cubic Gd2 O3 [Ia-3] by BLYP → total magnetic moment per atom 0.0 μ_B/atom
orthorhombic In4 Te3 [Pnnm] by BLYP (remark: it relaxed far from the starting structure) → unit-cell parameter a 13.649 Å, b lattice parameter 17.668 Å, c lattice constant 4.588 Å [experiment: a = 12.749 Å (single crystal, single-crystal X-ray diffraction, on the paper's own axes)]
rutile MnF2 by HSE06+D3 (remark: D3 may have made this false) → C33 172 GPa, C44 29.8 GPa, C66 75.6 GPa [experiment: C33 = 162.8 GPa (rutile, single crystal, ultrasonic light diffraction), C44 = 30.9 GPa (rutile, single crystal, resonance frequency), C66 = 69.7 GPa (295 K, average of earlier room-temperature measurements)]
monoclinic Li1 O8 V3 [P2_1/m] by vdW-DF-cx → calculated electronic band gap 1.6 eV
tetragonal Er1 O4 V1 [I4_1/amd] by rVV10 → C33 304 GPa, C44 46.1 GPa, C66 19.1 GPa [experiment: C33 = 313 GPa (Brillouin scattering), C44 = 50.1 GPa (Brillouin scattering), C66 = 17.7 GPa (Brillouin scattering)]
rock-salt RbCl [Fm-3m], on the r2SCAN+rVV10 structure by mTASK → calculated electronic band gap 9.9 eV [experiment: band gap = 8.5 eV]
perovskite NdScO3 by DFT (PBEsol) → mean atomic volume 13 Å^3/atom [experiment: volume = 12.91 Å³/atom (diffraction)]
monoclinic In6 S7 [P2_1/m] by SCAN → unit-cell parameter a 9.139 Å, b lattice parameter 3.898 Å, c lattice constant 17.353 Å, unit cell parameter beta 101.81 degrees [experiment: a = 9.09, b = 3.887 Å (crystal structure determination, on the paper's own axes)]
hexagonal Ce7 Ni3 [P6_3mc] by r²SCAN+D4 → Ce spin moment 0.86 μB
GdFeO3-type BaZrS3 by r²SCAN+rVV10 → static dielectric constant κ 62 [experiment: static permittivity = 80 (distorted perovskite (GdFeO3 type), single crystal, impedance spectroscopy)]
α-NiS [P63/mmc] by OFR2 → Ni spin moment 0.00 μB [experiment: ordered moment = 1.7 μB (NiAs type, for Ni, low-temperature phase, approximate)]
GdAgGe [P-62m] by AM05 → P-wave velocity 4.17 km s⁻¹, transverse elastic wave velocity 2.39 km s⁻¹, T_D 289 K
BaGa2Ge2O8 [P21/c] by HSE06+D3 → mean atomic volume 15 Å^3/atom [experiment: volume = 15.61 Å³/atom (diffraction)]
orthorhombic Dy4 Ga1 S9 Sb1 [Aea2] by HSE06+D3 → unit-cell parameter a 13.285 Å, b lattice parameter 13.566 Å, c lattice constant 13.764 Å [experiment: a = 13.476, b = 13.81, c = 14.011 Å (293 K, diffraction, on the paper's own axes)]
B-type Sm2O3 by vdW-DF-cx → unit-cell parameter a 14.129 Å, b lattice parameter 3.605 Å, c lattice constant 8.826 Å, unit cell parameter beta 99.74 degrees [experiment: a = 14.16, b = 3.621, c = 8.84 Å (powder X-ray diffraction, on the paper's own axes)]
sanmartinite (ZnWO4) by hybrid DFT (HSE06) → mean atomic volume 11 Å^3/atom [experiment: volume = 11.03 Å³/atom (diffraction)]
ScMn2 Laves phase by optB86b-vdW → mean atomic volume 14 Å^3/atom
mullite-type PbAlO(BO3) by PBE0 → mean atomic volume 12 Å^3/atom [experiment: volume = 11.33 Å³/atom (diffraction)]
rock-salt LiBr, on the r2SCAN structure by DFT (PBEsol) (remark: on the structure from r²SCAN) → optical permittivity ε_opt 3.50 [experiment: electronic permittivity = 3.2 (square of refractive index)]
berthierite (FeSb2S4) by DFT-LDA → P-wave velocity 4.58 km s⁻¹, transverse elastic wave velocity 2.51 km s⁻¹, T_D 313 K [experiment: Debye temperature = 247 K (orthorhombic berthierite, ceramic, calorimetric, heat capacity below 6 K)]
rock-salt SrS [Fm-3m] by PET-OMATPES (a learned potential that was trained on r²SCAN), at its own relaxed structure and not DFT's → mean atomic volume 28 Å^3/atom [experiment: volume = 27.26 Å³/atom (diffraction)]
trigonal Cs1 N1 O3 [P3_1] by PBE+D3 → unit-cell parameter a 11.004 Å, c lattice constant 7.790 Å [experiment: a = 10.95, c = 7.8 Å (diffraction)]
CsCl-type ScPt by PET-OMATPES (a learned potential that was trained on r²SCAN), at its own relaxed structure and not DFT's → mean atomic volume 18 Å^3/atom [experiment: volume = 17.45 Å³/atom (diffraction)]
orthorhombic Br1 Cs1 I2 Pb1 [Pnma], on the r2SCAN+rVV10 structure by r²SCAN0 → calculated E_g^dir 3.23 eV